Simulation summary

- B2NP (P-4m2): hybrid DFT (HSE06) calculated bandgap 1.29 eV
- pyrite-type magnesium ditelluride, -1.5% (111) biaxial strain: DFT-PBEsol unit-cell edge length a 6.956 angstrom, density 5.519 g/cm³, mean nearest-neighbor separation 2.808 angstrom, min. Mg–1NN distance 2.891 angstrom, distance from Mg to its farthest first-shell neighbor 2.916 angstrom, relative change in the (111) interplanar spacing 1.101 %; vs experimental value: unstrained MgTe2 (Pa-3): a = 7.025 Å (diffraction)